Calculated properties

crystal & symmetry & system & expt. & functional & computed direct band gap [eV] \\
\hline
GaAl$_2$N$_3$ & I$\bar{4}$m2 & [001] axis strained uniaxially by -1.5% & GaAl2N3 (alloy, P63mc): band gap = 4.87 eV (film, optical transmittance and reflectance) & DFT-r2SCAN & 3.848 \\
TiS2 & R-3m & - & - & mTASK & 1.066 \\